beta-Sn [I4_1/amd] ((001) in-plane biaxial strain of +2%, no out-of-plane cell relaxation) was studied in DFT-PBE (remark: doubtful), where its strain energy per atom equals 7.895 meV/atom.

Within DFT-PBE, orthorhombic Nb2AsP [Imm2] (+1% strain along the [100] axis, no transverse cell relaxation) is found to have a strain energy per atom of 1.573 meV/atom and a stress along the uniaxial loading direction (positive for tension) of 2.917 GPa.

Within DFT-PBEsol, tetragonal PbSrSn2O6 [P4/mmm] (remark: doubtful: it includes the strain energy of another functional's geometry) is found to have a formation energy from the elements of -1.85 eV atom⁻¹.

As measured, SiO2 (P42/mnm) at ambient pressure has an optical gap of 8.75 eV (single crystal, 290 K, optical absorption threshold). Within HSEsol, beta-quartz SiO2 (P = 4 GPa) is found to have a calculated lowest direct bandgap of 7.620 eV.

LaCr2Cu4 [I4/mcm] was studied in DFT-PBE, where its total magnetic moment per atom equals 0.00 μB per atom.

cubic Fe3In [Pm-3m] was studied in PET-OMat-S (machine-learned potential) (remark: without LO-TO splitting), where its highest Γ-point phonon frequency equals 248 cm⁻¹.

Within DFT-PBEsol, monoclinic Na2Sb2TeSe3 [Pm] ((001) in-plane biaxial strain of -3%, no out-of-plane cell relaxation) (remark: doubtful) is found to have an εs of 41.8.

Within PET-OMat-S (machine-learned potential), trigonal FeNiSbCl [P3m1] (remark: without LO-TO splitting) is found to have a highest Γ-point phonon frequency of 204 cm⁻¹.